Computed values

Compound  Symmetry  System  experimental value  Theory  Remark  Result
BN: monolayer hexagonal BN with 3 Si added, structure 7e88e7  -  -  -  Ours   (PBEsol)  -  E − E_initial -6.76 eV
Mg3Cu4In2  R-3m  -  -  r2SCAN  -  net spin moment 0.0 μ_B/atom
CaRuSi  P4/nmm, #129  -  -  r2SCAN+rVV10  -  cell volume per atom 20 Å³ per atom
La₂O₂(CN₂) (lanthanum dioxymonocyanamide)  Fmmm, #69  -  -  r2SCAN, with faces that a learned potential relaxed and DFT didn't  -  formation energy of a 5 nm nanoparticle from MLIP-relaxed slabs (no DFT relaxation) -2.160 eV/atom
HfTa2BeB5  C2  -  -  r2SCAN  -  cell volume per atom 10 Å³ per atom
BaNiO2  Cmcm  -  -  r2SCAN+U  -  E_f -2.0 eV/atom
Gd₂MgNi₂  P4/mbm, #127  -  -  r2SCAN  -  cell volume per atom 20 Å³ per atom
BaAcAl₆  P4/nmm, #129  -  -  r2SCAN  the magnetic order is undecided  net spin moment 0.1 μ_B/atom
MnI2  P-3m1  -  MnI2 (P-3m1): band gap 4.4 eV (film, 1 layer, scanning tunnelling microscopy and spectroscopy)  r2SCAN+rVV10  -  calculated band gap 2.5 eV
InSe grown at 650 °C (anion share 0.78) with Cd at a doping level of 10^17.7 cm⁻³  -  -  -  HSE06 defect energies with PBEsol spin-orbit shift  -  acceptor level E_A 0.137 eV
Mg3ZnO4  Cmmm  -  -  r2SCAN  -  density 4.47 g/cm^3; formation energy with respect to competing phases 24 meV per atom; crystal binding energy relative to isolated atoms 4.86 eV/atom
InIO₅  C2/c, #15  -  -  HSE06+D3  -  net spin moment 0.0 μ_B/atom
NbPtAu  P4/nmm, #129  -  -  r2SCAN  -  E_f -0.4 eV/atom
ZnCl2  I-42d  (101) surface, atoms: as cut  -  r2SCAN+rVV10  -  IE (semilocal DFT) 8.75 eV; EA (semi-local DFT) 4.24 eV
Na₂MoO₄ (sodium molybdate)  Cmcm, #63  -  Na2MoO4 (cubic, H1_1 type, Fd-3m): density 3.6 g/cm³  r2SCAN+U  -  density 3.29 g/cm^3; formation energy with respect to competing phases 38 meV per atom
YCuSn  P6₃/mmc, #194  -  -  r2SCAN  -  net spin moment 0.0 μ_B/atom